C6H4BrNO (P21, monoclinic), at 2 GPa; HSE06+D3; unit-cell edge length a: 6.507 Å; b: 3.843 Å; c-axis length: 11.63 Å; mass density: 2.207 g/cm³; mean nearest-neighbor separation: 1.210 Å; smallest first-neighbour distance of carbon: 1.078 Å [experimental value: C6H4BrNO (P21): a = 6.436, b = 3.837, c = 12.878 Å (single crystal, 100 K, single-crystal diffraction, on the paper's own axes)]
CaLiGa3 (I-4m2, tetragonal), under uniaxial strain of -3% in the [100] direction; LDA; DOS within ~0.2 eV of EF: 0.347 states/eV per atom; ΔE vs. the undeformed cell: 4.278 meV atom⁻¹; uniaxial tensile stress (negative in compression): -2.265 GPa
C2H6Cu (P21/c, monoclinic); rVV10; atomic volume: 8.2 Å³ per atom
Ga2AlN2Sb (P3m1); PET-MAD-S 1.6 (machine-learned potential) (remark: without LO-TO splitting); highest Γ-point phonon frequency: 652 cm⁻¹
Cr2Br7Cl (Cm, monoclinic); r²SCAN+rVV10; ΔEf: -1.04 eV per atom
B4P3As (Amm2), on the lattice of B4P3Sb; r²SCAN; mean nearest-neighbor separation: 2.024 Å; ⟨d⟩ from the As site to its 4 NNs: 2.091 Å
Sc5Co4Sb (P4/mmm, tetragonal), non-spin-polarized; MS-PBEl; DOS within ~0.4 eV of EF: 0.521 states/eV per atom
Cu2GeSSe2 (Cmc21, orthorhombic); HSE06; computed direct gap Eg,dir: 1.156 eV
MgCr2TaO6 (R3, rhombohedral); HSE06; magnetic moment: 0.50 μB per atom
Zr2Au4Mg3 (P-3m1, trigonal); HSE06; ΔEf: -0.49 eV per atom
CdIn8 (I4/mmm, tetragonal), at 2 GPa; SCAN; computed band-gap energy: 0.00 eV
PbZn2O3 (Immm, orthorhombic), at 2.5 GPa; HSE06+BSE; binding energy Eb of the lowest-energy direct exciton: 0.318 eV; excitation energy of the lowest-lying bright excitonic state: 2.643 eV; refractive index at λ = 589 nm from the Bethe–Salpeter equation: 2.784
Sc3NiZn2 (P-3m1, trigonal), constrained to the Sc3PtZn2 lattice; PBEsol+DMFT; computed band-gap energy: 0.00 eV
Sc6ZrSnO2 (Cm); PBEsol; DOS within ~0.2 eV of EF: 1.046 states/eV per atom; isotropic shear modulus μ (Hill approximation): 42.61 GPa; Hill-averaged Young's modulus: 110.4 GPa; isotropic Poisson ratio (VRH): 0.295; polycrystalline P-wave velocity: 5.576 km s⁻¹; transverse wave speed cT in a polycrystalline solid: 3.005 km s⁻¹
HfSe3 (P21/m, monoclinic), uniaxially strained by +1.5% along [010], zero transverse strain; mBEEF; computed band-gap energy: 0.81 eV [experimental value: unstrained HfSe3 (ZrSe3 type, P21/m): optical gap = 1.02 eV (diffuse reflectance spectroscopy)]
Ti6RhPd (Pm-3); r²SCAN (remark: doubtful: the average over energy may be far from the value at the Fermi level itself, and can even change the other way); DOS within ~0.2 eV of EF: 1.373 states/eV per atom
CoIrAg14 (Cmmm, orthorhombic); PET-OMat-S (machine-learned potential); isotropic shear modulus μ (Hill approximation): 28.07 GPa; Hill-averaged Young's modulus: 76.88 GPa; isotropic Poisson ratio (VRH): 0.369; polycrystalline P-wave velocity: 3.569 km s⁻¹; transverse wave speed cT in a polycrystalline solid: 1.625 km s⁻¹; Debye characteristic temperature from elastic data: 211.3 K
In3Ga3S2Te4 (Cm, monoclinic); LDA; computed band-gap energy: 0.79 eV
Mg2Fe10As3P (C2, monoclinic); HSEsol; DOS within ~0.4 eV of EF: 0.316 states/eV per atom; spin polarization near EF: -12.35 %; maximum site-projected spin moment: 2.899 μB
36H-SiC (P3m1, trigonal); OFR2; atomic volume: 10.4 Å³ per atom [experimental value: volume = 10.33 Å³/atom (diffraction)]
Au3Bi3Te5Se (Cm, monoclinic); PBEsol; ΔEf: -0.07 eV per atom
InGaAl3Sb5 (R3m), R3m order with 21% unlike pairs; r²SCAN; mass density: 4.763 g/cm³; mean nearest-neighbor separation: 2.683 Å; unit-cell edge length a: 4.417 Å; c-axis length: 108.2 Å
AuSnSb (P213, cubic), +3% (001) biaxial strain; r²SCAN; mass density: 9.370 g/cm³; mean nearest-neighbor separation: 2.801 Å; smallest first-neighbour distance of antimony: 2.800 Å; maximum first-shell Sb–neighbour separation r_max: 2.909 Å; εzz (z normal to the (001) plane): -2.270 %
NiAu2 (I4/mmm, tetragonal); PBEsol (remark: doubtful: two programs disagree under PBEsol); index of refraction n for 193 nm light: 1.546
Ti2V4MoWGe4 (Cm, monoclinic); MACE-MPA-0 (machine-learned potential) (remark: without LO-TO splitting); highest Γ-point phonon frequency: 225 cm⁻¹
NbVS5 (P4/nmm, tetragonal); PET-MAD-S 1.6 (machine-learned potential); wavenumber of the lowest-lying optical phonon at the Brillouin zone centre (negative if imaginary): -64.93 cm⁻¹
Y3Fe3Sn (Cmcm, orthorhombic); HSE06 (remark: doubtful: it includes the strain energy of another functional's geometry); ΔEf: 0.06 eV per atom
MoCl6 (P-31m, trigonal); r²SCAN+D3(BJ); electron band mass: 1.02 m0
Cu3Au-type PtCu3, +1% (110) biaxial strain; HSE06; atomic volume: 13.0 Å³ per atom
CaPbTeO6 (P312, trigonal), constrained to the SrPbTeO6 lattice; PBEsol; elastic constant C33: 67.84 GPa; elastic constant C44: 21.31 GPa; isotropic Poisson ratio (VRH): 0.282; polycrystalline P-wave velocity: 4.290 km s⁻¹; transverse wave speed cT in a polycrystalline solid: 2.363 km s⁻¹; Debye characteristic temperature from elastic data: 316.2 K
Zr3VSi4C8 (P1, triclinic); WC (remark: doubtful: it includes the strain energy of another functional's geometry); ΔEf: -0.05 eV per atom
Al5GaP5As (Pmm2); HSE06; maximum first-shell Ga–neighbour separation r_max: 2.378 Å